DFT results

According to r2SCAN+SOC, TaCuAl (space group Amm2) (at 6 GPa) has a DOS near E_F (about ±0.4 eV) of 0.512 states/eV per atom.

At the DFT (PBE) level, ZrNbN2 (space group P3m1) shows a ΔE_f of -1.38 eV atom⁻¹.

At the DFT (PBE) level, VTi2Si6 (space group Fmmm) (in the unit cell of VW2Si6) shows a calculated VBM–CBM gap of 0.00 eV.

At the PET-OMat-S (machine-learned potential) level, In7P6As (space group Imm2) shows a mean atomic volume of 26.9 A^3/atom.

Experimentally, Ba2YBiO6 (Fm-3m) has a volume of 15.73 Å³/atom (diffraction). At the SevenNet-0 (machine-learned potential) level, double perovskite Ba2YBiO6 (space group Fm-3m) shows a mean atomic volume of 16.6 A^3/atom.

According to PBE+U, Mn6InO8 (space group R-3m) has a largest single-site spin moment (m_max) of 4.440 μB.

According to DFT (PBE), TiRuO4 (space group P2_1/c) has a DOS near E_F (about ±0.4 eV) of 0.648 states/eV per atom, a spin polarization around the Fermi energy of -19.06 % and a largest single-site spin moment (m_max) of 0.369 μB.

At the HSE06 hybrid DFT level, a 2D slab of BaPbSn2F8 (strained -1.5% along both in-plane axes) shows a calculated VBM–CBM gap of 5.42 eV.

At the MACE-MPA-0 (machine-learned potential) level, PbAl2TiO6 (space group P4/mmm) (remark: without LO-TO splitting) shows a top zone-centre optical mode of 873 cm^-1.

At the r2SCAN meta-GGA level, Ag2Nb8O21 (space group C2/m) shows a ΔE_f of -2.66 eV atom⁻¹.

According to r2SCAN+rVV10, ordered In2Se0.5S0.5 (space group P3m1) has a DOS near E_F (about ±0.4 eV) of 0.260 states/eV per atom.

According to DFT (PBE), příbramite (copper antimony diselenide) has a mean atomic volume of 24.6 A^3/atom.

According to HSE06@PBE, W4Se3Te5 (space group P3m1) has a calculated VBM–CBM gap of 1.05 eV.

In the lab, unstrained Te (P3121) shows a highest zone-centre phonon of 141.2 cm⁻¹ (powder, Raman). At the DFT-LDA level, trigonal tellurium (-1.5% equibiaxial strain in (10-10)) (remark: without LO-TO splitting) shows a top zone-centre optical mode of 127 cm^-1.

According to DFT (PBEsol), In2GaAlO6 (space group Cm) (on the lattice of Sc2GaAlO6) has a calculated VBM–CBM gap of 2.14 eV.

According to PBE+D3(BJ), ordered GaTe0.25Se0.5S0.25 (space group P3m1) (-3.6% equibiaxial strain in (0001)) has a unit cell dimension a of 3.676 Å, a c-axis length of 16.24 Å, a mass density of 5.213 g/cm^3, a mean NN distance of 2.440 Å, a minimum distance from S to its nearest neighbors of 2.369 Å and a distance from sulfur to the furthest atom in its first coordination sphere of 2.369 Å.

According to DFT (PBE), Ge2Ga2S5 (space group P-3m1) has a calculated VBM–CBM gap of 0.00 eV.

At the MACE-MPA-0 (machine-learned potential) level, ScYAl2O6 (space group Fm-3m) shows a ΔE_f of -3.17 eV atom⁻¹.

At the r2SCAN meta-GGA level, Mo2PtSe2Te4 (space group P3m1) shows a DOS near E_F (about ±0.2 eV) of 0.422 states/eV per atom.

According to LAK, ordered Ta0.5Nb0.5N (space group Cm) (remark: doubtful: it includes the strain energy of another functional's geometry) has an energy relative to the Imm2 ordering with 58% unlike pairs of -3.938 meV per atom.

In the lab, Mg2Ge (antifluorite, Fm-3m) at ambient pressure shows a = 6.38 Å (298 K) and a density of 3.08 g/cm³. At the r2SCAN meta-GGA level, antifluorite Mg2Ge (space group Fm-3m) (at 1 GPa) shows a unit cell dimension a of 6.316 Å, a mass density of 3.196 g/cm^3, a mean NN distance of 2.735 Å, a minimum distance from Mg to its nearest neighbors of 2.735 Å, a distance from magnesium to the furthest atom in its first coordination sphere of 2.735 Å and a change in cell volume of -1.819 %.

According to revPBE, Si4Ge3 (space group C2/m) has a mean atomic volume of 20.3 A^3/atom.

According to PBEsol+D3(BJ), ordered In0.5Ga0.5N (space group P3m1) has a mean atomic volume of 13.4 A^3/atom.

According to MACE-MPA-0+D3(BJ) (machine-learned potential), Ca2TiPtO6 (space group C2/m) (-0.5% equibiaxial strain in (010)) has a strain energy per atom of 0.676 meV per atom and an average in-plane stress (tensile positive) of -1.937 GPa.